Simulation summary

* TaNbGe (#129): OFR2 electronic DOS in a window of about ±0.2 eV centered on the Fermi energy 0.510 states/eV per atom
* CrAs2 (#187): vdW-DF3-opt1 (remark: without LO-TO splitting) highest optical phonon frequency at Γ 339 cm^-1
* MgGeAs2 (#122), under an applied pressure of 0.5 GPa: PET-OMAD-S (machine-learned potential) average volume per atom 24.4 Å^3/atom
* C10H12P2 (#2): r2SCAN+rVV10 (remark: doubtful: it includes the strain energy of another functional's geometry) ΔHf -0.02 eV atom⁻¹
* CoI3 (#12), -0.8% strain applied along the [010] axis: SCAN0 calculated band gap 2.50 eV
* Al2FeMn4O (#164): SevenNet-l3i5 (machine-learned potential) (remark: doubtful: it relaxed to a cell whose proportions differ from the given one's by over 8%) B0 156 GPa
* GaNi2Ti (#123), +0.8% (001) biaxial strain: LAK calculated band gap 0.00 eV
* InF3 (#167), biaxially strained by -3% in the (0001) plane, cell otherwise fixed: PBEsol electron effective mass m* 0.49 m_0
* Al8Nb (#139): r2SCAN average volume per atom 16.1 Å^3/atom
* L12 Pd3Fe, -2.4% strain applied along the [110] axis: PBEsol net spin moment 1.08 μB/atom; vs measured: unstrained Pd3Fe (Pm-3m): saturation moment per atom 1.09 μB (experimental moment per formula unit)
* In4AuLiBa2 (#38): r2SCAN ΔHf -0.54 eV atom⁻¹
* SbGaCl6 (#148): HSE06 calculated direct band gap 3.199 eV
* Ti9O17 (#2), -2% (010) biaxial strain: GFN1-xTB (tight binding) average volume per atom 9.1 Å^3/atom; vs measured: unstrained Ti9O17 (P-1): volume 10.45 Å³/atom (diffraction)
* NaNCO (Pm): rev-vdW-DF2 ΔHf -0.26 eV atom⁻¹
* Co2LiSbSe4 (#121), biaxially strained by -1.5% in the (001) plane, cell otherwise fixed: PET-OMAD-S (machine-learned potential) strain energy 3.347 meV atom⁻¹, ⟨σ∥⟩ (tension positive) -1.689 GPa
* AlGaBP3 (#44): PBEsol average volume per atom 17.1 Å^3/atom
* CuSrO2 (#63), -3.6% strain applied along the [001] axis: WC electronic DOS in a window of about ±0.2 eV centered on the Fermi energy 0.173 states/eV per atom, strain energy 12.48 meV atom⁻¹, longitudinal stress in uniaxial tension (+) or compression (−) -8.092 GPa
* Cd2PbSiBi4 (#121): r2SCAN average volume per atom 36.7 Å^3/atom
* Pt5NiRh4 (#156): r2SCAN+rVV10 net spin moment 0.82 μB/atom
* stannite Cu2CdSnSe4 (I-42m): HSE06 calculated band gap 0.63 eV; vs measured: band gap 0.89 eV
* Cr3Nb3Ge2 (#155): PET-OMat-S (machine-learned potential) ΔHf -0.11 eV atom⁻¹
* Mg2Zn2STe3 (R3m): GAM average volume per atom 30.6 Å^3/atom
* MgAuBi (P63/mmc): PET-OMAD-S (machine-learned potential) lowest zone-centre optic mode frequency (negative when imaginary) 19.83 cm^-1
* L12 Ir3Zr (#221): PBEsol+SOC electronic DOS in a window of about ±0.2 eV centered on the Fermi energy 0.695 states/eV per atom